Calculated properties

GeSiC2 [No. 160] / DD-RSH-CAM / calculated min. direct gap: 3.778 eV
sodium tetraselenophosphate (Na3PSe4) [No. 31] / HSE06 / calculated min. direct gap: 2.939 eV
CsAlBiH [No. 156] / SCAN0 / calculated min. direct gap: 1.979 eV
CsBrF [No. 139] / HSE06 / calculated min. direct gap: 4.097 eV
InGeO3 [P-31m] / DD-r2SCANH / calculated min. direct gap: 4.308 eV
BaSrAuP [No. 216] / HSE06 / calculated min. direct gap: 1.351 eV / mh* (harmonic average over directions): 0.243 m_0 / arithmetic mean of the Voigt and Reuss shear moduli: 23.71 GPa / polycrystalline Young's modulus (Hill): 60.06 GPa / single-crystal elastic constant C11: 94.59 GPa / single-crystal elastic constant C12: 17.06 GPa
barium metatantalate (BaTa2O6) [No. 123] / HSE06 / calculated min. direct gap: 4.017 eV [observed: BaTa2O6 (tetragonal, P4/mbm): band gap = 3.8 eV]
SrCaPd2O6 [No. 38] / r2SCAN+D3(BJ) / calculated min. direct gap: 1.027 eV
InGa4P3As2 [R3m] / HSE06 / calculated min. direct gap: 1.601 eV
IrSnTe [No. 14], -3% (001) biaxial strain / HSE06 / calculated min. direct gap: 1.024 eV
MoO3 [P63], +2.4% biaxial strain in the (10-10) plane, other dimensions held / HLE16 / calculated min. direct gap: 2.431 eV [observed: MoO3 (orthorhombic alpha-MoO3, Pnma): smallest direct gap = 3.2 eV (nanostructure, diffuse reflectance spectroscopy)]
cesium magnesium iodide (CsMgI3) [No. 194] / B3LYP / calculated min. direct gap: 4.833 eV [observed: band gap = 4.8 eV (CsNiCl3 type, approximate value)]
BaSrSnO4 [No. 63] / r2SCAN / calculated min. direct gap: 3.485 eV
Ga4AlSbAs4 [No. 160] / r2SCAN / calculated min. direct gap: 0.263 eV
POFCl2 [P21/c], at 2 GPa / HSE06+D3(BJ) / calculated min. direct gap: 7.237 eV
Cd2MgS2Te [No. 156] / WC (remark: doubtful: the gap is so narrow that the bands may be crossed or inverted) / calculated min. direct gap: 0.119 eV